Ca3NbCAs2 (P-6m2); PW91; theoretical E_gap 0.00 eV
Cu3In2ScO6 (C2/m); PBEsol; average Sc-site bond length (6 nearest neighbors) 2.119 Å
TiVCN (P4/mmm), on the lattice of TiNbCN; AM05; DOS within ~0.2 eV of E_F 0.608 states/eV per atom; mean magnitude of the group velocity on the Fermi surface 4.268 10⁵ m/s
iron palladium (FePd) (R-3m), (10-10) biaxial strain, ε_∥ = -3%, ε_⊥ = 0; MEAM (force field); elastic strain energy 31.08 meV per atom; mean in-plane stress σ_∥ (positive = tensile) -13.21 GPa
ScAl3N4 (Pm-3m), at 4 GPa; r2SCAN (remark: without LO-TO splitting); highest optical phonon frequency at Γ 740 1/cm
hcp Co (P63/mmc), -0.8% biaxial strain in the (0001) plane; PET-OMat-S (machine-learned potential); elastic strain energy 1.587 meV per atom; mean in-plane stress σ_∥ (positive = tensile) -2.944 GPa
silver sulphide (Ag2S) (Cmcm), -1.5% (001) biaxial strain; MACE-MPA-0 (machine-learned potential) (remark: doubtful: it relaxed to a cell whose proportions differ from the given one's by over 8%); lowest q = 0 optical phonon frequency ν_opt (minus sign if imaginary) 43.37 1/cm
AgLiTaNbO6 (R3); SevenNet-l3i5+D3(BJ) (machine-learned potential); Voigt–Reuss–Hill shear modulus 23.89 GPa; Hill Young's modulus E_H 65.54 GPa; stiffness matrix element C11 201.2 GPa; stiffness matrix element C12 125.2 GPa; stiffness matrix element C13 38.25 GPa; stiffness matrix element C33 83.34 GPa
magnesium gallate (MgGa2O4) (R3m); PBE0@PBE; theoretical minimum direct band gap 5.029 eV
WMoS3Se (P3m1), -0.5% biaxial strain in the (0001) plane; PBE+D3(BJ); ε_⊥ (normal to the (0001) plane) 0.178 %
rock salt potassium iodide, uniaxial [110] strain of -1.5%; PBEsol (remark: without LO-TO splitting); highest optical phonon frequency at Γ 102 1/cm; vs measured: KI (Fm-3m): highest zone-centre phonon 101 cm⁻¹ (film, far-infrared transmission)
PdIn4 (C2/m); PET-OMat-S (machine-learned potential); K_0 35 GPa
γ-TiFeH2 (Cmmm), -1.6% (001) biaxial strain; CHGNet 0.3.0 (machine-learned potential); elastic strain energy 2.902 meV per atom; mean in-plane stress σ_∥ (positive = tensile) -3.732 GPa
CoCu2Al (P4mm); PBE; theoretical E_gap 0.00 eV
RuCoIr (I4mm); PET-OMat-S (machine-learned potential); lowest q = 0 optical phonon frequency ν_opt (minus sign if imaginary) 139.4 1/cm
ZrSi3C4 (P3m1); r2SCAN; CBM effective mass 0.66 m_e